Calculated properties

Fe₃Co₂Pt(110) [#123], slab thickness = 3.9 Å | DFT-PBE | calculated E_g 0.0 eV
ordered Sn₀.₅Ge₀.₅Se, 2D slab | DFT-HSE06 | calculated E_g 1.4 eV
HfSnS₄ [#88] | PBE0@PBE | calculated E_g 1.7 eV
claudetite (arsenic(III) oxide) | PBE+D3 | calculated E_g 3.7 eV; vs observed: band gap = 4.0 eV (monoclinic)
ordered Mg₀.₅Zn₀.₅O(010) [#65], slab thickness = 15.4 Å | rSCAN | calculated E_g 0.0 eV; vs observed: Mg0.5Zn0.5O (alloy): band gap = 4.5 eV (film)
KAlTe₂ [#140] | GW (G0W0@PBE) | calculated E_g 2.7 eV
ordered CdS₀.₅Se₀.₅(11-20) [#160], slab thickness = 6.3 Å | HSE06@PBE | calculated E_g 2.5 eV
Y4Sc2AlInN8 [P1] | rev-vdW-DF2 | calculated E_g 1.0 eV
HfNF(110) [#216], slab thickness = 16.3 Å | HSE06@PBE | calculated E_g 4.3 eV
wurtzite Si₀.₅Ge₀.₅(10-10) [#186], 10.1 Å slab, dangling bonds saturated with H | HSE06@PBE (remark: doubtful: differences from other cells or methods may come from unequal k-meshes, smearings or other settings) | calculated E_g 1.5 eV; vs observed: Si0.5Ge0.5 (alloy, amorphous): optical gap = 1.43 eV (film, hydrogenated a-Si,Ge:H, about 50 at.% Ge, magnetron sputtered, Tauc plot)
manganese trichloride (MnCl₃) [#153], 2D slab, 2-layer | DFT (LDA) (remark: not the ground state) | calculated E_g 0.2 eV
hexagonal Na3Bi [P63/mmc] | DFT-PBEsol | calculated E_g 0.0 eV; vs observed: Na3Bi (P63/mmc): band gap = 0.3 eV (film, 2 layers, 5 K, scanning tunnelling spectroscopy)
Sn₂Hf₃GeSi₂O₁₆ [#25] | HSE06@PBE | calculated E_g 4.0 eV
4H-silicon carbide(10-10), 10.7 Å slab, dangling bonds saturated with H | DFT-HSE06 | calculated E_g 3.6 eV; vs observed: bulk SiC (4H polytype, P63mc): band gap = 3.26 eV
PdPt₃Ge₄ [#6] | DFT (LDA) | calculated E_g 0.0 eV
zinc blende gallium(III) nitride(110), slab thickness = 4.8 Å | DFT-PBE | calculated E_g 1.3 eV; vs observed: bulk GaN (cubic, F-43m): band gap = 3.23 eV (300 K)
ordered Ga₀.₅Al₀.₅P₀.₇₅As₀.₂₅ [#8] | GLLB-SC | calculated E_g 2.1 eV
ordered Hf₀.₅Zr₀.₅O₂(001) [#14], slab thickness = 10.7 Å | HSE06@PBE | calculated E_g 5.4 eV
ordered Mg₀.₂₅Zn₀.₇₅F₂ [#71] | HSE06@PBE | calculated E_g 6.6 eV
ordered Ga₀.₅Al₀.₅(100) [#12], slab thickness = 14.2 Å | DFT-PBEsol | calculated E_g 0.0 eV
InBPAs [#156] | DFT-PBE | calculated E_g 0.0 eV
magnesium metavanadate (MgV₂O₆) [#38] | PBE+U | calculated E_g 2.3 eV
boron nitride (BN) [#187], 2D slab, 3-layer | HSE06@PBE | calculated E_g 5.8 eV; vs observed: BN (P-6m2): optical gap = 5.83 eV (film, 1 layer, UV-vis absorption)
CdHgSeTe [R3m], (11-20) surface, 8.9 Å film | DFT-PBE | calculated E_g 0.9 eV